Computed values

formula	symmetry	system	method	remark	result	measured
Sc3NiAu2	P4/mmm, no. 123	point defect Pt_Ni, 1 in 4	r²SCAN	-	average DOS within approximately ±0.4 eV of the Fermi level 0.694 states/eV per atom	-
Ca8Mg4Pd11AuAs16	I-4m2, no. 119	-	PBEsol	-	average DOS within approximately ±0.4 eV of the Fermi level 0.356 states/eV per atom	-
CuMn4GaSe8	I-4m2, no. 119	point defect v_Se^{×} (next to 1 Ga and 3 Mn), 28-atom cell	v2-sregTM	-	average DOS within approximately ±0.4 eV of the Fermi level 0.393 states/eV per atom; spin polarisation near the Fermi level 84.42 %; total magnetic moment per cell 31.93 μ_B; largest local magnetic moment (spin contribution) 3.943 μ_B	-
tetradymite-type Sb2SeTe2	-	point defect S_Se, 1 in 13	HSE06+D3(BJ)	-	substitution energy -0.06 eV	-
(110) lanthanum monoxide surface	I-43m, no. 217	10.5 Å film	PBEsol	-	average DOS within approximately ±0.2 eV of the Fermi level 0.754 states/eV per atom	-
K2ScBiTe4	P2/m	Sn substituting for Bi, 1 in 4	PBEsol	doubtful	total magnetic moment per cell 0.435 μ_B; largest local magnetic moment (spin contribution) 0.060 μ_B	-
(110) Ru2NiCu surface	P4/mmm, no. 123	3.6 Å film	HSE06	doubtful	average DOS within approximately ±0.2 eV of the Fermi level 0.946 states/eV per atom	-
Rh4NiPdZn6	I4/mmm, no. 139	-	mTASK	-	theoretical VBM–CBM gap 0.00 eV	-
zirconium disilicide	P21/m, no. 11	-	vdW-DF2	-	V/N 18.1 Å3/atom	ZrSi2 (Cmcm): volume = 16.79 Å³/atom (diffraction)
SrPbZr2Se6	Pmn21, no. 31	-	SevenNet-l3i5 (machine-learned potential)	-	ΔHf -1.29 eV atom⁻¹	-
(10-10) ScCu3Ga2 surface	P63/mmc, no. 194	7.2 Å film	SOGGA	-	average DOS within approximately ±0.2 eV of the Fermi level 0.511 states/eV per atom	-
Sc3SiC	Pm-3m, no. 221	point defect Ge_Si, 1 in 7	r2SCAN+SOC	-	average DOS within approximately ±0.4 eV of the Fermi level 0.425 states/eV per atom	-
ordered TaW0.5Mo0.5	F-43m, no. 216	point defect v_Mo^{×}, 32-atom cell, from the pure elements	MACE-MPA-0 (machine-learned potential)	-	formation energy 3.98 eV	-
Pt3Ir2Al	Cmmm	-	PBEsol	-	average DOS within approximately ±0.4 eV of the Fermi level 1.006 states/eV per atom	-
tetragonal zirconium trialuminide	-	-	r²SCAN	-	ΔHf -0.53 eV atom⁻¹	formation enthalpy = -206.4 kJ/mol (D023 tetragonal (tI16), 298 K, solution calorimetry in liquid Al)
HfZr3Se4Te4	Cm	Sb substituting for Te (site 4 of 4), 25% Sb	r2SCAN+SOC	-	average DOS within approximately ±0.4 eV of the Fermi level 0.286 states/eV per atom	-
Mg2Ru2P	C2/m	neutral O interstitial, 30-atom cell	r2SCAN+D3(BJ)-ATM	-	average DOS within approximately ±0.4 eV of the Fermi level 0.376 states/eV per atom	-
Ca2FeSbO6	P21/c, no. 14	point defect Fe_Ca^{×}, 40-atom cell	r²SCAN	not the ground state	total magnetic moment per cell 24 μ_B; largest local magnetic moment (spin contribution) 4.047 μ_B	-
HfCo6Zn5	Cmmm, no. 65	-	PBEsol+SOC	-	theoretical VBM–CBM gap 0.00 eV	-
Ti3SnH	Pm-3m, no. 221	point defect v_H^{×}, 35-atom cell	HSE06	-	average DOS within approximately ±0.4 eV of the Fermi level 0.702 states/eV per atom	-
Hg4SrZn3O8	R-3m, no. 166	-	MACE-MPA-0+D3(BJ) (machine-learned potential)	-	ΔHf -1.13 eV atom⁻¹	-
PbZrO3	Imma	Sc substituting for Zr, 1 in 6	HSE06	-	theoretical widest DOS gap near the Fermi level EF 3.013 eV; theoretical energy gap between occupied and unoccupied states 0.000 eV	-
MgPt5Ag2	I4/mmm, no. 139	-	PBEsol	-	compression modulus 200 GPa	-
V3Al2C	P4132	Pb substituting for Al, 1 in 8	MS-PBEl	-	average DOS within approximately ±0.4 eV of the Fermi level 0.531 states/eV per atom	-
ZrTiPt2Si2	P-4m2, no. 115	point defect Zr_Ti^{×}, 48-atom cell, from the pure elements	r²SCAN	-	formation energy -0.29 eV	-
rubidium copper trifluoride	Cmmm, no. 65	-	PBEsol	-	average DOS within approximately ±0.4 eV of the Fermi level 0.297 states/eV per atom	-
(001) ullmannite-type IrBiTe surface	-	6.5 Å film	PBEsol	-	E_surf 0.92 J m-2	-
(001) PtPS surface	P213, no. 198	5.8 Å film	r2SCAN+D3(BJ)	-	average DOS within approximately ±0.2 eV of the Fermi level 0.369 states/eV per atom	-
GaAl5P6	P31m, no. 157	point defect Si_P (site 2 of 3), 1 in 18	r²SCAN	-	lattice constant a 6.691 Å; cell parameter along the c axis 6.397 Å; average distance from the dopant site to its 4 nearest neighbors 2.422 Å; relative change in mean atomic volume 0.733 %	-
Mg3Au2In	Pmc21, no. 26	point defect Sn_In, 1 in 4	r²SCAN	-	average DOS within approximately ±0.4 eV of the Fermi level 0.273 states/eV per atom	-
ZrV3C4	R-3m	neutral V vacancy (site 1 of 2), 32-atom cell, from the pure elements	OFR2	doubtful: it includes the strain energy of another functional's geometry	formation energy 5.72 eV	-
W2V2S7Se	P3m1, no. 156	-	r2SCAN+D3(BJ)	-	lattice constant a 3.184 Å; cell parameter along the c axis 24.61 Å	-